At the HSE06 level, TlMnSnBr5 (space group No. 15) shows a calculated band gap of 3.29 eV.
According to r2SCAN, ScMnB4 (space group Pbam) has a calculated band gap of 0.00 eV.
According to r2SCAN, Ca2IrPdN (space group No. 123) has a calculated band gap of 0.00 eV.
At the HSE06 level, Ag3AuCl8 (space group No. 12) shows a calculated band gap of 0.70 eV.
According to HSE06, beta-zinc metaphosphate has a calculated band gap of 6.95 eV.
At the HSE06 level, CeS2I2 (space group No. 2) shows a calculated band gap of 1.66 eV.
According to r2SCAN, LiCuAu2 (space group No. 123) has a calculated band gap of 0.00 eV.
At the HSE06 level, GaCl4 (space group No. 12) shows a calculated band gap of 4.45 eV.
According to HSE06, ordered Cs3OBr0.5Cl0.5 (space group No. 146) has a calculated band gap of 1.85 eV.
According to HSE06, AgCrSnSe4 (space group No. 74) has a calculated band gap of 0.64 eV.
At the HSE06 level, ordered Hg0.5Cd0.5S (space group No. 115) shows a calculated band gap of 1.23 eV.
According to r2SCAN+rVV10, Tl3NpGe2Se6 (space group No. 12) has a calculated band gap of 0.00 eV.
According to HSE06, SrCo3(P2O7)2 (space group No. 14) has a calculated band gap of 4.80 eV.
At the r2SCAN+rVV10 level, Cs3Ag2PdCl9 (space group No. 164) shows a calculated band gap of 0.00 eV.
At the HSE06 level, Ni4PdPt3 (space group No. 99) shows a calculated band gap of 0.00 eV.
At the HSE06 level, SrHgPaCl6 (space group No. 163) shows a calculated band gap of 2.98 eV.
At the r2SCAN level, Ti3AuAl2 (space group No. 123) shows a calculated band gap of 0.00 eV.
According to HSE06, Ag3Br2F (space group No. 36) has a calculated band gap of 1.64 eV.
At the r2SCAN level, TaNb14Pt (space group No. 65) shows a calculated band gap of 0.00 eV.
At the HSE06 level, Li3Tb2ErSe6 (space group No. 12) (remark: 4f levels left out) shows a calculated band gap of 2.34 eV.
At the HSE06 level, Sc2BiN (space group No. 129) shows a calculated band gap of 0.00 eV.
According to HSE06, SrCu2SiSe4 (space group No. 23) has a calculated band gap of 1.31 eV.
At the HSE06 level, alpha-Zr2N2S shows a calculated band gap of 1.42 eV. In the lab, Zr2N2S (P63/mmc) shows an optical gap of 2.9 eV (film, nanostructure, 99 nm, ellipsometry).
According to r2SCAN+U, Co2SiO4 (dicobalt silicate) (space group No. 74) has a calculated band gap of 2.73 eV.
According to HSE06, Sr2HfRuO6 (space group Fm-3m) has a calculated band gap of 0.87 eV.
At the HSE06 level, Y4CoAt5 (space group No. 12) shows a calculated band gap of 0.30 eV.
At the HSE06 level, TaFe4Al (space group F-43m) shows a calculated band gap of 0.00 eV.
At the r2SCAN level, Y2Pd4Ga5 (space group No. 69) shows a calculated band gap of 0.00 eV.
According to HSE06, CaScSe2 (space group No. 129) has a calculated band gap of 0.00 eV.
At the HSE06 level, Rb2LaHgF8 (space group No. 2) shows a calculated band gap of 2.19 eV.
According to HSE06, SrCm2O4 (space group Cmcm) has a calculated band gap of 3.69 eV.
At the HSE06 level, Rb3Pb2NpSe6 (space group No. 12) shows a calculated band gap of 0.00 eV.